Calculated properties

Calculations on hexagonal NiPdGe (P-62m) with SevenNet-l3i5 (machine-learned potential) (remark: without LO-TO splitting) yield an ω_max(Γ) of 251 cm-1. With PBEsol, we obtain for trigonal Ag3Bi2 (P-3m1) (remark: without LO-TO splitting) an ω_max(Γ) of 148 cm-1. With PBEsol, we obtain for trigonal GaAlBN3 (P3m1) (at 7.5 GPa) (remark: without LO-TO splitting) an ω_max(Γ) of 1106 cm-1. With PBE, we obtain for tetragonal ordered Sc0.5Al0.5N (P4/mmm) (-2% biaxial strain in the (001) plane) (remark: without LO-TO splitting) an ω_max(Γ) of 602 cm-1. Calculations on D022 TaAl3 with PBEsol (remark: without LO-TO splitting) yield an ω_max(Γ) of 361 cm-1. With LDA, we obtain for B20 CoGe (at 5 GPa) (remark: without LO-TO splitting) an ω_max(Γ) of 313 cm-1. With GFN1-xTB (tight binding), we obtain for orthorhombic InAl5P2As4 (Pmm2) (remark: without LO-TO splitting) an ω_max(Γ) of 404 cm-1. With PET-OMat-S (machine-learned potential), we obtain for alpha-GeTe (+1% biaxial strain in the (0001) plane) (remark: without LO-TO splitting) an ω_max(Γ) of 143 cm-1. In experiments on unstrained GeTe (rhombohedral, R3m), the highest zone-centre phonon is 122 cm⁻¹ (A1 mode, Raman). With PET-OMAD-S (machine-learned potential), we obtain for Mg2Cd2S3Se (Cmmm) (+2% biaxial strain in the (010) plane) (remark: without LO-TO splitting) an ω_max(Γ) of 280 cm-1. Calculations on a 2D slab of InBiPBr (+2% biaxial strain in its plane) with MS2 (remark: without LO-TO splitting) yield an ω_max(Γ) of 245 cm-1. With MACE-MPA-0 (machine-learned potential), we obtain for cubic RuCo2Al (Fm-3m) (remark: without LO-TO splitting) an ω_max(Γ) of 280 cm-1. With rVV10, we obtain for GeSb2S4 (R-3m) (remark: without LO-TO splitting) an ω_max(Γ) of 345 cm-1. With PBEsol, we obtain for fluorite-type SrCl2 (Fm-3m) (remark: without LO-TO splitting) an ω_max(Γ) of 180 cm-1. With PET-OMat-S (machine-learned potential), we obtain for rhombohedral Pb5SSe2Te2 (R3m) (remark: without LO-TO splitting) an ω_max(Γ) of 188 cm-1. Calculations on tetragonal SrBaTi2O6 (P4/mmm) with rigid-ion Morse (force field) (remark: without LO-TO splitting) yield an ω_max(Γ) of 713 cm-1. Calculations on NiSi2 (Fm-3m) (-1.5% uniaxial strain along [001]) with PBE (remark: without LO-TO splitting) yield an ω_max(Γ) of 335 cm-1. With PET-MAD-S 1.6 (machine-learned potential), we obtain for Na3Li3As2 (P3m1) (remark: without LO-TO splitting) an ω_max(Γ) of 338 cm-1. With MACE-MPA-0+D3(BJ) (machine-learned potential), we obtain for trigonal HfGe2SiO8 (P3m1) (remark: without LO-TO splitting) an ω_max(Γ) of 1072 cm-1. Calculations on tetragonal ReMoO6 (P4/mmm) with LDA (remark: without LO-TO splitting) yield an ω_max(Γ) of 901 cm-1. With LDA, we obtain for zinc-blende HgSe (-1.2% biaxial strain in the (001) plane) (remark: without LO-TO splitting) an ω_max(Γ) of 143 cm-1. As measured, unstrained HgSe (F-43m) has a highest zone-centre phonon of 133 cm⁻¹ (90 K, Raman scattering). With PBEsol, we obtain for trigonal CdAs2O6 (P-31m) (remark: without LO-TO splitting) an ω_max(Γ) of 723 cm-1. With PW91, we obtain for CdZnSSe (P3m1) (remark: without LO-TO splitting) an ω_max(Γ) of 287 cm-1. With LDA, we obtain for PdPtI4 (Pc) (remark: without LO-TO splitting) an ω_max(Γ) of 214 cm-1. Calculations on a 2D slab of TiSSe (+2% biaxial strain in its plane) with GFN1-xTB (tight binding) (remark: without LO-TO splitting) yield an ω_max(Γ) of 293 cm-1.